First-principles data

NbSnSe₂Te₂, 2D form, in-plane εxx = εyy = +2.4% by DFT (PBE) -> density of states within about 0.2 eV of the Fermi level 0.434 states/eV per atom, energy relative to the unstrained cell 7.588 meV/atom, mean in-plane stress, positive in tension 1.160 N/m
EuBi₂O₄Br (space group P4/mmm, #123) by DFT (PBE) -> largest spin moment on one atom 6.004 μB
2H delafossite copper gallium oxide by hybrid DFT (HSE06) -> calculated smallest direct gap 3.925 eV [observed: CuGaO2 (Pna21): optical gap = 1.47 eV (at an unstated temperature, by diffuse reflectance, on a powder)]
LaMg₄Si₃ (space group P4/mmm, #123) by PET-OMAD-S (machine-learned potential) -> volume 21 Å³/atom